Crystal & Symmetry & Case & Method & Remark & Result & expt. \\
\hline
orthorhombic MgHN & #40 & - & r2SCAN & - & volume 9.6 Å³/atom & MgHN (P6/m): volume 11.87 Å³/atom (300 K, diffraction) \\
CaAgAsO4 & Cmcm & Si substituting for As, 1 in 4 & r2SCAN & - & lattice constant a 5.840 Å; lattice constant b 9.318 Å; lattice constant c 6.970 Å; mean distance from the doped site to its 4 nearest neighbours 1.642 Å; change in volume per atom -2.278 % & - \\
Pb2SnSe2Te & P3m1 & neutral Sn-on-Pb antisite (next to 3 Se and 3 Te), 24-atom cell, from the pure elements & SevenNet-0 (machine-learned potential) & - & defect formation energy 0.27 eV & - \\
BiCrO3 & Pnma & Si substituting for Bi, 1 in 8 & r2SCAN & not the ground state & net spin moment of the cell 23 μB; largest spin moment on one atom 2.528 μB & - \\
tetragonal LaNi$_2$Si$_2$ & #129 & neutral antisite Si on the Ni sublattice (SiNi) (4-fold site), 30 atoms/cell & r2SCAN+rVV10 & - & density of states within about 0.4 eV of the Fermi level 0.491 states/eV per atom & - \\
rhombohedral Zn$_3$InAlSe$_6$ & #146 & substitutional As impurity at the Se site (AsSe) (next to 1 In and 3 Zn), 1 out of 18 & r2SCAN & - & lattice constant a 6.927 Å; lattice constant c 19.69 Å; mean distance from the doped site to its 4 nearest neighbours 2.475 Å; change in volume per atom -0.064 % & - \\
hexagonal Pd$_2$AuZn$_6$ & #189 & neutral Pd vacancy defect (VPd), 27 atoms/cell & WC & - & density of states within about 0.4 eV of the Fermi level 0.320 states/eV per atom & - \\
trigonal GaPbIO$_6$ & #149 & (11$\bar{2}$0) face, 10.3 Å thick film & PBEsol & - & electron affinity 5.37 eV & - \\
orthorhombic MoPt$_2$Si$_3$ & #26 & neutral Pt vacancy defect (VPt) (10-fold site), 24-atom supercell, elemental reference states & LDA & doubtful: it includes the strain energy of another functional's geometry & defect formation energy 2.71 eV & - \\
tetragonal BaMn$_2$PAs & #107 & (100) face, 7.6 Å thick film & r2SCAN & doubtful: it includes the strain energy of another functional's geometry & surface energy 0.98 J/m2 & - \\
trigonal MgAu$_2$AgAl$_2$ & #164 & (10$\bar{1}$0) face, 11.6 Å thick film & PBEsol & doubtful & density of states within about 0.2 eV of the Fermi level 0.300 states/eV per atom & - \\
orthorhombic ordered Si$_{0.5}$Ge$_{0.25}$Sn$_{0.25}$ & #42 & - & HSE06 & - & calculated smallest direct gap 0.746 eV & - \\